Simulation summary

DD-RSH-CAM predicts that CH5NO2 [Pc, no. 7] (pressurized to 1 GPa) has a computed smallest direct gap of 9.954 eV.
N12-SX gives Pb5SSe4 [Immm] a computed smallest direct gap of 0.906 eV.
HSE06@PBE gives In2TaNbO8 [P2, no. 3] (+2.4% equibiaxial strain in (010)) a computed smallest direct gap of 5.168 eV.
MN15 predicts that TlAsP2S6 [P2_1, no. 4] has a computed smallest direct gap of 4.096 eV.
RS-DDH predicts that NaSnCl3 [Pm, no. 6] (in the unit cell of CuSnCl3) has a computed smallest direct gap of 5.272 eV.
r2SCANh gives Ca2CdSeO6 [Fm-3m, no. 225] a computed smallest direct gap of 2.379 eV.
HSE06 hybrid DFT gives CdZn3O4 [P-4m2] (-0.75% biaxial strain in the (001) plane) a computed smallest direct gap of 1.799 eV, a median energy of the optical transitions of 9.309 eV, an energy relative to the unstrained cell of 0.455 meV/atom and a mean in-plane stress, positive in tension of -0.688 GPa. As measured, CdZn3O4 (alloy, P63mc) has a band gap of 2.46 eV (film, near-band-edge luminescence).
r2SCAN+rVV10 gives Pb2HgO2Cl2 [C2/m, no. 12] ((010) in-plane biaxial strain of +2.4%, no out-of-plane cell relaxation) a computed smallest direct gap of 3.022 eV.
evGW@r2SCAN gives RbIn3I4 [Cmmm, no. 65] a computed smallest direct gap of 3.220 eV.
DD-r2SCANH predicts that hexagonal Be3N2 (-1.5% equibiaxial strain in (0001)) has a computed smallest direct gap of 7.110 eV. In the lab, Be3N2 (Ia-3) shows a band gap of 3.8 eV (film, ellipsometry).
DD-PBE0 gives CaLiSeF [P4/nmm] (on the lattice of SrLiSeF) a computed smallest direct gap of 4.440 eV.
B1WC predicts that β-KrF2 [P42/mnm] (at 8 GPa) has a computed smallest direct gap of 4.758 eV.
r2SCAN0 predicts that YAlO3 [Pnma] has a computed smallest direct gap of 8.675 eV.
HSE06 hybrid DFT gives CsRbWO4 [I-4, no. 82] (in the unit cell of CsRbOsO4) a computed smallest direct gap of 5.926 eV.
HSE06 hybrid DFT predicts that AlGaS3 [Pmm2] has a computed smallest direct gap of 2.870 eV and a hole mass (harmonic mean over directions) of 1.027 m_e.
HSE06 hybrid DFT gives Cd3Be3Se2Te4 [Cm, no. 8] a computed smallest direct gap of 2.168 eV.
GGA-PBEsol gives Ti3Si2GeN8 [Cm, no. 8] (pressurized to 10 GPa) a computed smallest direct gap of 1.091 eV.
r2SCAN0 predicts that In2GaAl2N5 [I-4m2, no. 119] has a computed smallest direct gap of 3.065 eV.
r2SCAN+D3(BJ) predicts that In3Al3Se2Te4 [Cm, no. 8] (-0.5% equibiaxial strain in (001)) has a computed smallest direct gap of 1.579 eV.
HSE06 hybrid DFT predicts that RbAuSe [Cmcm, no. 63] (-1% equibiaxial strain in (001)) has a computed smallest direct gap of 3.001 eV.
HSE06 hybrid DFT gives Na3LiAl4C4 [P-6m2] a computed smallest direct gap of 0.743 eV.
HSE06 hybrid DFT gives Ga2InPAs2 [P3m1, no. 156] (-3% equibiaxial strain in (0001)) a computed smallest direct gap of 1.022 eV, an energy relative to the unstrained cell of 21.62 meV/atom and a mean in-plane stress, positive in tension of -5.715 GPa.
r2SCAN meta-GGA gives thortveitite-type In2Ge2O7 (applied [001]–[010] shear of +1.5%) a computed smallest direct gap of 2.681 eV. As measured, unstrained In2Ge2O7 (C2/m) has a band gap of 4.43 eV.
HSE06 hybrid DFT gives PbGaBO4 [Pnma] a computed smallest direct gap of 4.488 eV.
r2SCAN0 predicts that AgGaTe2 [I-42d] (+1% biaxial strain in the (001) plane) has a computed smallest direct gap of 1.990 eV. As measured, unstrained AgGaTe2 (chalcopyrite, I-42d) has a band gap of 1.32 eV (298 K, direct).
HSE06 hybrid DFT predicts that Pb7Se3Te4 [R-3m, no. 166] (-0.8% [0001] uniaxial strain) has a computed smallest direct gap of 1.024 eV.
DD-RSH-CAM gives NaInAsH [P6_3mc, no. 186] a computed smallest direct gap of 1.833 eV.
HSE06 hybrid DFT predicts that SnHg3Se4 [I-42m, no. 121] has a computed smallest direct gap of 1.622 eV.
HSE06 hybrid DFT gives CsBrF6 [R-3m, no. 166] a computed smallest direct gap of 5.337 eV.
rSCAN predicts that SnS2 [Fd-3m] has a computed smallest direct gap of 1.597 eV. In the lab, SnS2 (CdI2 type (C6), P-3m1) shows a smallest direct gap of 2.88 eV (direct transition, optical absorption).
evGW0@r2SCAN gives RbLi2InF6 [R-3, no. 148] a computed smallest direct gap of 10.28 eV.
r2SCAN+D3(BJ)-ATM predicts that Cs2Li4UO6 [P-3m1] has a computed smallest direct gap of 2.428 eV.